Q: What does SevenNet-0 (machine-learned potential) give for MgCNi3 [Pm-3m] (-1.6% biaxial strain in the (001) plane)?
A: The volume is 10.9 Å³/atom.

Task: estimate the r2SCAN result for C14 ScOs2.
Answer: volume 16.5 Å³/atom

In experiments on BaTiO3 (Amm2), the volume is 12.87 Å³/atom (diffraction).
Q: What does PBEsol give for BTO (BaTiO3) [Amm2, no. 38]?
A: The volume is 12.8 Å³/atom.

Experiment gives unstrained Au (Fm-3m) a volume of 16.88 Å³/atom (293 K, diffraction).
Q: What does PET-OMat-S (machine-learned potential) give for gold (Au) [Fm-3m, no. 225] (-0.75% biaxial strain in the (001) plane)?
A: The volume is 17.9 Å³/atom.

Q: What does PBE give for Zr5C2N3 [I4/mmm, no. 139]?
A: The volume is 12.5 Å³/atom.

Task: estimate the PET-OMat-S (machine-learned potential) result for LiInHf2O6 [Pmm2, no. 25] (at 3 GPa).
Answer: volume 14.0 Å³/atom

Task: estimate the PET-OMAD-S (machine-learned potential) result for Al4P3Bi [Amm2, no. 38].
Answer: volume 22.8 Å³/atom

Q: What does PBEsol give for HfNF [F-43m, no. 216]?
A: The volume is 11.1 Å³/atom.

In experiments on unstrained MgSiO3 (Pbca), the volume is 10.40 Å³/atom (diffraction).
Task: estimate the PBEsol result for LiNbO3-type magnesium metasilicate (-3% uniaxial strain along [0001]).
Answer: volume 8.4 Å³/atom

In experiments on unstrained NiFe (P4/mmm), the volume is 11.49 Å³/atom (diffraction).
Q: What does MACE-MPA-0 (machine-learned potential) give for L10 NiFe [P4/mmm] (+1% uniaxial strain along [001])?
A: The volume is 11.4 Å³/atom.

Task: estimate the SevenNet-l3i5 (machine-learned potential) result for Zn2HfZrO6 [Fm-3m, no. 225].
Answer: volume 13.9 Å³/atom

Task: estimate the PBEsol result for BTaC2 [P63mc].
Answer: volume 10.3 Å³/atom

Q: What does r2SCAN give for TiMoN [F222, no. 22]?
A: The volume is 11.9 Å³/atom.

In experiments on PtS2 (P-3m1), the volume is 18.26 Å³/atom (diffraction).
Q: What does r²SCAN+D3(BJ) give for 1T-platinum disulfide [P-3m1, no. 164]?
A: The volume is 18.5 Å³/atom.

Task: estimate the PBE+D4 result for GaAlAsSb [P3m1, no. 156] (-1% biaxial strain in the (0001) plane).
Answer: volume 25.2 Å³/atom

Task: estimate the PET-MAD-S 1.6 (machine-learned potential) result for AlBN2 [P3m1] (-1.5% biaxial strain in the (0001) plane).
Answer: volume 7.9 Å³/atom